Ga8RuU2 (P4/mmm) by PBEsol+SOC (remark: not the ground state; doubtful) -> net magnetic moment 0.20 μB/atom
NbNiSi3 (Cmmm), -1.6% uniaxial strain along [001] by HISS -> volume 13.8 Å³/atom
Br5IMoRb2 (I4mm) by r²SCAN -> lattice constant a 7.464 Å, lattice constant c 11.29 Å, density 4.190 g/cm³, mean distance to the nearest neighbour 2.837 Å
4H-ZnS (P63mc), -3% uniaxial strain along [1-100] by HSE -> volume 19.6 Å³/atom; vs expt.: unstrained ZnS (4-layer polytype, P63mc): volume 19.81 Å³/atom (diffraction)
CuNiO2 (Pmmm), -1% uniaxial strain along [010] by r²SCAN -> volume 10.1 Å³/atom
Al3As2BP2 (Pm) by LAK -> mean electron effective mass 0.39 m_e
Al5Cu6Ta (Cmmm) by r²SCAN -> density of states within about 0.4 eV of the Fermi level 0.365 states/eV per atom
MnRh5Cu2 (I4/mmm) by HSE -> calculated band gap 0.00 eV